Simulation summary

Formula & Symmetry & measured & Theory & ΔH$_{f}$ [eV/atom] \\
\hline
TaNaO$_{3}$ & R$\bar{3}$ & TaNaO3 (orthorhombic perovskite, Pnma): formation enthalpy = -1378 kJ/mol (powder, 298 K, oxide melt solution calorimetry with thermochemical cycle) & PBEsol & -2.70 \\
AuScGe & P4$_{2}$22 & - & PBEsol & -0.34 \\